First-principles data

PBEsol gives monoclinic CoCu$_5$ (P2/m) a density ρ of 9.359 g/cc, an avg. NN distance r$_{NN}$ of 2.472 angstrom, a unit-cell parameter a of 4.377 angstrom, a unit-cell edge length b of 2.472 angstrom, a cell parameter along the c axis of 6.177 angstrom and a β (conventional cell) of 90.33 deg.
PBEsol+DMFT predicts that Fe5Si (P-3m1) (+1% biaxial strain in the (0001) plane, other dimensions held) has a maximum long-time d-shell magnetic moment in the paramagnetic phase of 2.243 Bohr magnetons and a maximum instantaneous local moment of a d shell of 2.555 Bohr magnetons.
HSE06 predicts that orthorhombic CsAuTe (Cmcm) has a volume of 44.7 A^3/atom. When CsAuTe (Pmma) is measured, the volume is 39.55 Å³/atom (diffraction).
HSE06 gives BaCaSeTe (R3m) a formation energy from the elements of -2.05 eV atom⁻¹.
HSE06 gives trigonal PtCu$_2$ (P$\bar{3}$m1) (remark: doubtful: it includes the strain energy of another functional's geometry) a formation energy from the elements of -0.16 eV atom⁻¹.
LDA gives CeAu2Ga2 (I4/mmm) (on the lattice of CeAu2Si2) (remark: doubtful) a density of states N(E) averaged over approximately E$_F$ ± 0.2 eV of 1.726 states/eV per atom and a largest atomic spin magnetic moment of 0.444 Bohr magnetons.
PBEsol gives Zr (Fm-3m) a bulk elastic modulus of 96 GPa. When Zr (P63/mmc) is measured, the bulk modulus is 91 GPa (polycrystal, crystal bar).
PBEsol gives Ge7Si2C (R3m) a density of states N(E) averaged over approximately E$_F$ ± 0.2 eV of 0.096 states/eV per atom.